| crystal | space group | case | functional | remark | result | experimental value |
|---|---|---|---|---|---|---|
| CdPb2Te3 | C2/m | with the lattice vectors of CdHg2Te3 | AM05 | doubtful | near-Fermi-level density of states (DOS, window half-width ≈ 0.2 eV) 0.019 states/eV per atom | - |
| Sr2H3I | P-3m1 | +2% [1-100] uniaxial strain | DFT (LDA) | - | calculated E_gap 1.84 eV | - |
| Ti3SiO8 | C2/m | +2% equibiaxial strain in (001), other strain components zero | DFT-PBEsol | - | ⟨σ_∥⟩ (tension positive) 10.67 GPa | - |
| Ta2W | Fmmm | - | PBEsol+SOC | - | near-Fermi-level density of states (DOS, window half-width ≈ 0.2 eV) 0.928 states/eV per atom; average Fermi velocity 5.490 10⁵ m/s | - |
| simple cubic Sb | - | initially R-3m | PBE+D3(BJ) | - | cell length a 3.060 Å; calculated density 7.054 g/cc; average nearest-neighbor distance 3.060 Å; minimum distance from Sb to any other atom 3.060 Å | a = 3.16 Å (diffraction); Sb (hexagonal, R-3m): density = 6.69 g/cm³ (293 K) |
| ThPd2Si2 | I4/mmm | +2.4% equibiaxial strain in (001), other strain components zero | SevenNet-l3i5 (machine-learned potential) | - | energy relative to the unstrained structure 18.82 meV per atom; ⟨σ_∥⟩ (tension positive) 6.543 GPa | - |
| GeS2 | P42/nmc | -4.5% biaxial strain in the (001) plane | PBE+D3(BJ) | without LO-TO splitting | highest phonon wavenumber at q = 0 (without LO–TO splitting) 482 1/cm | - |
| rock-salt ScS | Fm-3m | - | DFT-PBEsol | - | near-Fermi-level density of states (DOS, window half-width ≈ 0.2 eV) 0.505 states/eV per atom; average Fermi velocity 7.539 10⁵ m/s | - |
| SnGe4SeTe4 | Cm | +2% equibiaxial strain in (010), other strain components zero | PET-OMAD-S (machine-learned potential) | - | energy relative to the unstrained structure 5.566 meV per atom; ⟨σ_∥⟩ (tension positive) 1.600 GPa | - |
| NaLaGe2O6 | I-42m | - | WC | - | V/N 10.9 Å³ per atom | - |
| YGe2SbTe5 | P3m1 | - | DFT (LDA) | - | harmonic mean of the directional hole effective masses 0.155 m_0 | - |
| IrRhCo8 | P3m1 | +1.5% equibiaxial strain in (0001), other strain components zero | MACE-MPA-0 (machine-learned potential) | - | energy relative to the unstrained structure 9.025 meV per atom; ⟨σ_∥⟩ (tension positive) 7.777 GPa | - |
| Li2ZrN2 | P-3m1 | - | DFT-PBE | - | cell length a 3.286 Å; length of lattice vector c 5.467 Å; calculated density 4.324 g/cc; average nearest-neighbor distance 2.121 Å | a = 3.285, c = 5.461 Å (powder diffraction) |
| Zn2NCl | P-4m2 | - | DFT-PBEsol | doubtful: the gap is so narrow that the bands may be inverted | harmonic mean of the directional hole effective masses 1.429 m_0 | - |
| WZ InP | - | - | DFT (LDA) | without LO-TO splitting | highest phonon wavenumber at q = 0 (without LO–TO splitting) 334 1/cm | InP (F-43m): highest zone-centre phonon = 304 cm⁻¹ (at room temperature, by Raman scattering, on a single crystal) |
| HfZr2CrN4 | P4mm | - | MACE-MPA-0 (machine-learned potential) | not the ground state | bulk modulus K 252 GPa | - |